First-principles data

DFT (r2SCAN) predicts that InGa2Se3 (#8) has a D_calc of 4.96 g/cm^3, a decomposition energy (negative if stable) of 13 meV/atom and a cohesive energy of the solid of 3.29 eV atom⁻¹. r2SCAN, of the electrons alone, at long wavelengths gives NaSnP (#160) a birefringence of 0.676 and an index of refraction of 2.998. anisotropic Eliashberg theory in PBEsol predicts that TiPd2Pt (#139) has a superconducting transition temperature from anisotropic Eliashberg theory of 0.0 K. r2SCAN+rVV10 predicts that Na4SnSb3 (#25) has a V/N of 26.0 Å3/atom. r2SCAN+rVV10 gives BaBr3 (#2) a total magnetic moment per atom of 0.00 μB per atom. DFT (r2SCAN) predicts that Ac3GaO6 (#14) has a formation energy per atom of -3.11 eV atom⁻¹. r2SCAN+rVV10 gives beta-NaFeO2-type MgSiN2 a K0 of 188 GPa. Experimentally, it has a bulk modulus of 184 GPa (powder). PBEsol, quasi-harmonic to first order gives Li4PdCd3 (I4/mmm) an αL (directional mean, 300 K, PBEsol) of 37.1 ppm/K, a mode-averaged Grüneisen parameter at room temperature calculated with the PBEsol functional of 2.06 and a (∂P/∂T)_V at room temperature from PBEsol of 4.81 MPa/K. r2SCAN+rVV10 predicts that RbMgSF (#119) has a total magnetic moment per atom of 0.00 μB per atom. anisotropic Eliashberg theory in PBEsol predicts that B2 ZrRu has a superconducting transition temperature from anisotropic Eliashberg theory of 0.0 K. r2SCAN+rVV10 gives YCuOSe (P4/nmm) a formation energy per atom of -2.22 eV atom⁻¹. DFT (r2SCAN) predicts that ScCrC2 (Pmmn) (remark: the magnetic order is undecided) has a total magnetic moment per atom of 0.28 μB per atom.